Simulation summary

According to DFT (PBEsol), Ga₂Zr in P6/mmm, no. 191 has a lowest optical phonon at the zone centre (negative if imaginary) of 22.97 cm⁻¹.
According to SevenNet-l3i5 (machine-learned potential), GeMoSi in C2/m, no. 12 has a volume of 14.5 Å³ per atom.
At the hybrid DFT (HSE06) level, SbSc₄Te₄ in C2/m, no. 12 (uniaxial strain ε = -2% along [001]) shows a density of states within about 0.2 eV of the Fermi level of 0.271 states/eV per atom, an energy relative to the unstrained cell of 2.208 meV/atom and a uniaxial stress, positive in tension of -1.300 GPa.
According to hybrid DFT (HSE06), Cd₄Mg₃Se₂Te₅ in R3m, no. 160 (fixed Hg₄Mg₃Se₂Te₅ cell) has a calculated smallest direct gap of 1.481 eV.
According to DFT (r2SCAN), AlIr₂TiY in I-4m2, no. 119 has a volume of 18.4 Å³ per atom.
At the LDA (VWN) level, Na₂P₂Th in P-3m1, no. 164 shows a mean electron effective mass of 0.60 electron masses.
According to r²SCAN+rVV10, HfS₂Te₂Zr in P-3m1, no. 164 (remark: without LO-TO splitting) has a highest zone-center phonon frequency of 315 cm⁻¹.
At the DFT (r2SCAN) level, ferroelectric LiTaO3 in R3c (-1.6% biaxial strain in the (10-10) plane) shows a static dielectric constant of 36.2. When unstrained LiTaO3 (R3c) is measured, the static permittivity is 41.
According to DFT (PBEsol), Al₂GaIn₂N₅ in I-4m2, no. 119 (remark: doubtful) has a mean electronic relative permittivity of 6.470 and a long-wavelength refractive index (mean over directions) of 2.543.
According to DFT (r2SCAN), CoIn₂Sr in Cmcm, no. 63 has a formation energy of -0.15 eV per atom.
At the DFT (r2SCAN) level, C₂Ge₆PbSi₇ in Imm2, no. 44 shows a longest distance from Si to its first shell of neighbours of 2.313 Å.
At the DFT (r2SCAN) level, B-type O₃Sc₂ (uniaxial strain ε = -1.5% along [001]) shows a volume of 11.0 Å³ per atom. Experimentally, unstrained O3Sc2 (Ia-3) has a volume of 11.89 Å³/atom (296 K, diffraction).